LDA (VWN) run on tetragonal SrSiAs₂ (space group I4̄2d) finished: calculated energy gap = 0.72 eV
HISS run on monoclinic Sr₂CaSnTe₃Se (space group Pm) finished: calculated energy gap = 2.51 eV
GGA-PBEsol run on triclinic BaPtSe₆ (space group P1̄) finished: orientationally averaged effective hole mass (harmonic average) = 0.514 m₀, shear modulus (VRH average) = 10.07 GPa, Hill Young's modulus E_H = 26.28 GPa, Poisson's ratio (Hill) = 0.305, v_L (polycrystal) = 2.618 km s⁻¹
HSE run on TiO (space group P-62m), -0.8% biaxial strain in the (10-10) plane (remark: without LO-TO splitting) finished: top zone-centre optical mode = 612 1/cm
Stillinger-Weber (force field) run on CdHgSTe (space group Pmm2), -0.8% biaxial strain in the (001) plane finished: lowest zone-centre optic mode frequency (negative when imaginary) = 42.94 1/cm
SG4 run on orthorhombic Mg₂PtO₄ (space group Cmmm) finished: average volume per atom = 11.0 Å^3/atom
PET-OMAD-S (machine-learned potential) run on rock-salt gallium monophosphide (space group Fm3̄m) finished: average volume per atom = 16.5 Å^3/atom; vs expt.: GaP (F-43m): volume 20.24 Å³/atom (diffraction)
GGA-PBEsol run on tetragonal Sc₂GaAlN₄ (space group P4/mmm), (001)-plane biaxial strain: -1.2% finished: calculated direct band gap = 0.654 eV
GAM run on tetragonal MgIn₂Se₄ (magnesium indium selenide) (space group I4̄2m) (remark: doubtful) finished: direction-averaged optical dielectric constant = 6.486, static refractive index n(0) averaged over directions = 2.547
r²SCAN run on monoclinic BaSe₂Te (space group Cc) (remark: doubtful: it relaxed to a cell whose proportions differ from the given one's by over 8%) finished: calculated direct band gap = 1.854 eV
HSE run on Sc2PbSnO6 (space group R3) finished: E_form = -2.49 eV per atom
r²SCAN run on monoclinic Mg₂Zn₄SSe₂Te₃ (space group Pm) finished: volumetric mass density = 4.639 g cm⁻³, mean NN distance = 2.496 Å, lattice parameter a = 7.306 Å, unit-cell parameter b = 4.202 Å, lattice parameter c = 10.29 Å, ∠(a, c) of the conventional cell = 90.02 deg
DFT-LDA run on tetragonal ZrAlSe (space group P4/nmm) finished: DOS near E_F (about ±0.2 eV) = 0.490 states/eV per atom
PET-MAD-S 1.6 (machine-learned potential) run on monoclinic Y₃LuCo₄ (space group Cm), at 2.5 GPa (remark: without LO-TO splitting) finished: top zone-centre optical mode = 290 1/cm
HSE06+BSE run on tetragonal SnGeO₄ (space group P4̄2₁m) finished: refractive index at 589 nm including excitonic effects = 2.048
DFT-LDA run on orthorhombic Rh₂Ru (space group Immm) (remark: doubtful: it includes the strain energy of another functional's geometry) finished: E_form = 0.03 eV per atom
PET-OMat-S (machine-learned potential) run on trigonal NbWVO₉ (space group P3m1) finished: lowest zone-centre optic mode frequency (negative when imaginary) = 98.55 1/cm
HSE run on orthorhombic Pb₆S₂Te₃Se (space group Amm2) finished: average volume per atom = 31.5 Å^3/atom
AM05 run on orthorhombic HfSiC₂ (space group Pmc2₁), (001)-plane biaxial strain: -3.6% (remark: doubtful: the gap is so narrow that the bands may be crossed or inverted) finished: calculated direct band gap = 0.205 eV
HSE run on tetragonal PtMn (space group P4/mmm), uniaxial [001] strain of -0.8% finished: magnetic moment per atom = 0.00 Bohr magnetons per atom
GGA-PBEsol run on hexagonal cadmium(II) telluride, (112̄0)-plane biaxial strain: -0.75% finished: lowest zone-centre optic mode frequency (negative when imaginary) = 25.77 1/cm
HSE run on tetragonal LiAgSO₄ (space group I4̄) finished: effective mass of electrons = 0.63 m₀
rVV10 run on GaAlSb2S6 (space group R3m) (remark: without LO-TO splitting) finished: top zone-centre optical mode = 363 1/cm
PET-OMat-S (machine-learned potential) run on rhombohedral NiZrO₃ (space group R3̄) finished: elastic tensor component C44 = 94.08 GPa, maximum phonon frequency at Γ (simulation cell) = 639.0 1/cm, Poisson's ratio (Hill) = 0.269, v_L (polycrystal) = 6.895 km s⁻¹, transverse sound velocity v_t of the polycrystalline aggregate = 3.878 km s⁻¹, θ_D^el = 566.3 K